Computed values

formula  space group  system  functional  remark  result  measured
V4Rh(010)  C2/m  8.3 Å film  DFT (r2SCAN)  -  density of states within about 0.2 eV of the Fermi level 1.115 states/eV per atom  -
ramsdellite TiO2  Pnma  W substituting for Ti, 1 in 8  r2SCAN+rVV10  -  net spin moment of the cell 1.995 μB  -
IrSnS4  P2/m  2D form, 2 layers  HSE06+D3(BJ)  -  electron affinity 5.1 eV  -
HfTi2GeO8  Immm  fluorine substituting for oxygen (next to 1 Hf and 2 Ti), 1 in 32  hybrid DFT (HSE06)  -  substitution energy -0.4 eV  -
CdHg3ZnTe5  Cm  neutral Te vacancy (site 2 of 5), 30-atom cell, from the pure elements  hybrid DFT (HSE06)  doubtful: it includes the strain energy of another functional's geometry  formation energy 1.6 eV  -
stishovite (silicon(IV) oxide)  P4_2/mnm  (100) face, 8.4 Å film  DFT (r2SCAN)  -  calculated smallest direct gap 5.614 eV  bulk SiO2 (P42/mnm): optical gap 8.75 eV (single crystal, 290 K, optical absorption threshold)
Mg3Y4Ir  P4/mmm  scandium substituting for yttrium (14-fold site), 1 in 16  DFT (r2SCAN)  -  density of states within about 0.4 eV of the Fermi level 0.756 states/eV per atom  -
Ca4Tl4S4BrCl3  R3m  -  vdW-DF-C09  -  calculated band gap 2.5 eV  -
γ-vanadium dihydride  -  molybdenum substituting for vanadium, 1 in 16  DFT-PBEsol  -  density of states within about 0.4 eV of the Fermi level 0.498 states/eV per atom  -
MgCdZn2Se4  Pmm2  neutral selenium self-interstitial, 32-atom cell, from the pure elements  MS-PBEl  doubtful: it includes the strain energy of another functional's geometry  formation energy 1.6 eV  -
MgYAl4(100)  Immm  6.7 Å film  MS-B86bl  doubtful  density of states within about 0.2 eV of the Fermi level 0.446 states/eV per atom  -
MgZr(110)  P4/nmm  10.8 Å film  vdW-DF3-opt1  -  work function 3.7 eV  -
CsRbZn2P2  P-3m1  barium substituting for cesium, 1 in 4  DFT (r2SCAN)  doubtful  net spin moment of the cell 0.222 μB; largest spin moment on one atom 0.046 μB  -
Ta2Nb5Pd  I4/mmm  -  DFT (r2SCAN)  -  density of states within about 0.4 eV of the Fermi level 0.983 states/eV per atom  -
NaInSe2  R-3m  -  DFT (r2SCAN)  -  lattice constant a 3.997 Å; lattice constant c 20.84 Å; density 5.111 g/cm³; mean distance to the nearest neighbour 2.834 Å; shortest distance between two atoms 2.777 Å  a = 3.972, c = 20.89 Å (powder, X-ray diffraction)
Zr3Se4Te2  -  neutral selenium vacancy (site 1 of 2) in a sheet, 27-atom cell  hybrid DFT (HSE06)  -  ionization potential 4.9 eV  -
HfTi3N4  Pmmm  -  DFT (LDA)  -  density of states within about 0.4 eV of the Fermi level 0.399 states/eV per atom  -
TiWMoCo5  Amm2  -  PBEsol+DMFT  -  largest lasting moment of a d shell in the paramagnet 0.341 μB; largest instantaneous moment of a d shell 1.753 μB; mass enhancement of the quasiparticles 1.459  -
Y4Lu4C3N  C2/m  -  DFT (r2SCAN)  -  volume 21 Å³ per atom  -
Y4Pd3Cu  Pmm2  neutral yttrium vacancy (next to 2 Cu and 5 Pd), 32-atom cell, from the pure elements  r2SCAN+SOC  doubtful  formation energy 3.1 eV  -
Sb12Se2Te21  R3  middle pair  DFT (LDA)  doubtful: it includes the strain energy of another functional's geometry  interaction energy of the pair (negative for attraction) -0.339 eV  -
CoFe  Pm-3m  -  DFT (LDA)  -  volume 11 Å³ per atom  volume 11.66 Å³/atom (diffraction)
Ba2SrMnSO5  I4mm  -  DFT-PBEsol  -  formation energy -2.0 eV per atom  -
Ta2NbN3  P6_3/mmc  titanium substituting for tantalum, 1 in 16  DFT-PBEsol  -  density of states within about 0.4 eV of the Fermi level 0.290 states/eV per atom  -
thallium monofluoride (TlF)  -  (010)-oriented slab, about 9 Å thick, with In for the outermost Tl  rVV10  -  electron affinity 3.4 eV  -
In3NAsSb(010)  Cm  4.1 Å film  DFT (r2SCAN)  -  surface energy 0.4 J/m²  -
ZrTiTe3(100)  P2_1/m  13.5 Å film  hybrid DFT (HSE06)  doubtful: this k-mesh is coarse for a metal  work function 5.1 eV  -
sodium trithiophosphate (Na3POS3)  Cmc2_1  -  DFT (LDA)  -  calculated widest gap near the Fermi level 2.593 eV; calculated gap between filled and empty levels 2.593 eV  -
Ga4NAs3  Amm2  zinc substituting for gallium (next to 2 N), 1 in 16  optPBE-vdW  doubtful: it includes the strain energy of another functional's geometry  substitution energy 0.0 eV  -
inverse Heusler Mn2CoGe(110)  -  8.0 Å film  vdW-DF-cx  doubtful: the run may have ended in a false, metastable or unconverged electronic or spin state  spin polarisation near the Fermi level -2.23 %  -
CdZn3S3Te  R3m  neutral tellurium-on-zinc antisite, 32-atom cell, from the pure elements  r2SCAN+SOC  doubtful: it includes the strain energy of another functional's geometry  formation energy 3.4 eV  -
V6Au  -  (10-10) film, about 10 Å thick ({541} on the underlying cubic axes)  hybrid DFT (HSE06)  -  calculated band gap 0.0 eV  -